Calculated properties

Compound, Space group, Case, measured, Method, Volume [Å³/atom]
MnPtPd2, P4/mmm, -, -, PET-OMat-S (machine-learned potential), 15
CdZn7S7Se, P3m1, -, -, PET-MAD-S 1.6 (machine-learned potential), 21
Mg4SnSiO8, P3m1, +2% uniaxial strain along [1-100], -, r2SCAN, 11
Nb4Mo3Ru, #47, -, -, PBEsol, 16
In4NSb3, I-42m, -, -, HSE06, 29
SmIn2O4Cl, #123, -, -, SevenNet-l3i5 (machine-learned potential), 17
LuCoGe3, #107, -, -, HSE06, 17
YSc2Al2N5, #160, -1% (0001) biaxial strain, -, r2SCAN, 11
rhombohedral graphite (C), R-3m, -1.5% uniaxial strain along [11-20], unstrained C (R-3m): volume = 8.74 Å³/atom (diffraction), vdW-DF2, 9
Na2Al2As3, #14, +1.2% (010) biaxial strain, unstrained Na2Al2As3 (P21/c): volume = 22.70 Å³/atom (diffraction), HSE06, 23
chalcopyrite MgSiAs2, #122, -3% (100) biaxial strain, -, LDA, 22
h-BN, #194, uniaxial strain ∥ [1-100]: -3.6%, unstrained BN (P63/mmc): volume = 9.04 Å³/atom (diffraction), rev-vdW-DF2, 9